Formula, System, Method, Volume [Å3/atom], experimental value
hexagonal boron nitride, at 0.5 GPa, rev-vdW-DF2, 9, BN (P63/mmc) at ambient pressure: volume = 9.04 Å³/atom (diffraction)